At the LDA level, Cu (R-3m) shows a computed band gap of 0.0 eV. As measured, Cu (Fm-3m) has a band gap of 0 eV (a metal, no gap).
According to r²SCAN, CaAl2 (P6/mmm) (started as P6/mmm) has a volume of 23 Å³ per atom. When CaAl2 (Fd-3m) is measured, the volume is 21.49 Å³/atom (diffraction).
At the PW91 level, ζ-dimanganese nitride shows a magnetic moment of 1.3 μB per atom.
According to GGA-PBE, the barium tin oxide BaSnO2 (P4mm) (-0.75% (001) biaxial strain) has a volume of 19 Å³ per atom.
At the r²SCAN+D3(BJ) level, 1T-SnSSe ((0001) in-plane biaxial strain of +2.4%, no out-of-plane cell relaxation) shows a computed smallest direct gap of 1.165 eV.
At the GGA-PBEsol level, Li2GeWTe6 (R3) shows a density of 6.697 g/cm³, a mean distance to the nearest neighbour of 2.719 Å, a lattice constant a of 7.227 Å, a lattice constant c of 17.04 Å and a mean distance from the Te site to its 4 nearest neighbours of 2.806 Å.
At the HSE06@PBE level, the barium silver selenide BaAg2Se2 (I4/mmm) (+2% (001) biaxial strain) shows a computed band gap of 1.1 eV.
At the bond-order (force field) level, the cadmium zinc telluride CdZnTe2 (P3m1) (under uniaxial strain of -3% in the [11-20] direction, other dimensions fixed) (remark: without LO-TO splitting) shows a highest zone-center phonon of 234 cm⁻¹.
According to PBE+SOC, NaBrF2 (R-3m) (remark: without LO-TO splitting) has a highest zone-center phonon of 462 cm⁻¹.
At the GGA-PBEsol level, MgZnSSe (P3m1) (-1.2% (0001) biaxial strain) shows a static dielectric constant of 8.
At the GGA-PBEsol level, Zr3Si3N8 (R-3m) (at the lattice parameters of Zr3Ge3N8) shows a lowest optical phonon at the zone centre (negative if imaginary) of 94.26 cm⁻¹, a mean electronic relative permittivity of 8.966 and a long-wavelength refractive index (mean over directions) of 2.994.
According to PET-OMAD-S (machine-learned potential), indium nitride ((0001) in-plane biaxial strain of +1.5%, no out-of-plane cell relaxation) has an energy relative to the unstrained cell of 6.376 meV/atom and a mean in-plane stress, positive in tension of 4.282 GPa.
At the r²SCAN level, Cu2ZnSnS3Se (P1) (P1 atomic arrangement with 42% mixed pairs) shows a formation energy of -0.6 eV per atom.
At the r²SCAN level, zinc-blende CdS (F-43m) (remark: without LO-TO splitting) shows a highest zone-center phonon of 230 cm⁻¹. Experimentally, CdS (F-43m) has a highest zone-centre phonon of 246 cm⁻¹ (film, 4.1 nm, 100 K, in situ resonant Raman).
According to GGA-PBEsol, intermetallic Pd3Ni4 (R-3m) (spin polarisation off) (remark: doubtful) has a density of states within about 0.4 eV of the Fermi level of 1.960 states/eV per atom.
According to r²SCAN, intermetallic CoNi3Al4 (Pm) (remark: doubtful: it includes the strain energy of another functional's geometry) has a formation energy of -0.5 eV per atom.
At the rigid-ion Morse (force field) level, SnGeSi2O8 (Cmm2) (-2% (001) biaxial strain) shows a volume of 9 Å³ per atom.
According to MACE-MPA-0+D3(BJ) (machine-learned potential), 1T-hafnium diselenide (-4.5% (0001) biaxial strain) has an energy relative to the unstrained cell of 42.39 meV/atom and a mean in-plane stress, positive in tension of -6.902 GPa.
At the r²SCAN level, intermetallic MgAg2 (Immm) (uniaxial strain ∥ [001]: -0.75%) shows a density of states within about 0.2 eV of the Fermi level of 0.286 states/eV per atom, a mean Fermi velocity of 12.96 10⁵ m/s, an energy relative to the unstrained cell of 0.079 meV/atom and a uniaxial stress, positive in tension of -0.360 GPa.
At the GGA-PBEsol level, Lu4ScGaAl2O12 (R3) (uniaxial strain ∥ [1-100]: -1.2%) shows a volume of 11 Å³ per atom.
According to WC, the cobalt manganese sulfide Co3Mn2S2 (R-3m) has a density of states within about 0.2 eV of the Fermi level of 0.788 states/eV per atom, a spin polarisation near the Fermi level of 61.42 % and a largest spin moment on one atom of 3.499 μB.
At the GGA-PBEsol level, the scandium lutetium aluminum oxide ScLuAl2O6 (R3) shows an electron effective mass of 3.11 electron masses.
At the GGA-PBE level, MgBe3O4 (P3m1) shows a computed smallest direct gap of 4.685 eV.
At the GGA-PBEsol level, the barium cadmium tin oxide BaCdSn2O6 (R3) shows a computed smallest direct gap of 1.336 eV.
According to GGA-PBEsol, Cs2AgTaS4 (Fddd) (+3% uniaxial strain along [100], other dimensions held) (remark: doubtful) has an electron effective mass of 2.66 electron masses.
At the GGA-PBE level, the manganese aluminum telluride MnAl2Te4 (I-42m) (strained +3.6% in shear between [001] and [100]) shows a mean distance to the nearest neighbour of 2.666 Å, a shortest distance from Mn to its first shell of neighbours of 2.707 Å and a longest distance from Mn to its first shell of neighbours of 2.722 Å.
According to GGA-PBE, intermetallic MnCoNi6 (P4/mmm) has a formation energy of -0.1 eV per atom.
According to r²SCAN, selenium (P3121) (remark: doubtful: it relaxed to a cell whose proportions differ from the given one's by over 8%) has a computed band gap of 1.3 eV. Experiment gives it a band gap of 1.8 eV (hexagonal selenium, quoted experimental value).
According to HSE06@PBE, Na2PdH4 (I4/mmm) has a computed band gap of 3.5 eV.
According to HSE06@PBE, Ge2Ga2O5 (P-3m1) (at p = 1.5 GPa) has a computed smallest direct gap of 1.841 eV.
At the LDA level, the cerium gallium scandium oxide Ce2GaScO6 (P4/mmm) (at p = 10 GPa) shows a density of states at the Fermi level of 2.485 states/eV per atom, a spin polarisation near the Fermi level of 100 % and a largest spin moment on one atom of 0.973 μB.
At the optB88-vdW level, Al2B4N5As (P3m1) (at 6 GPa) shows a density of states within about 0.4 eV of the Fermi level of 0.167 states/eV per atom.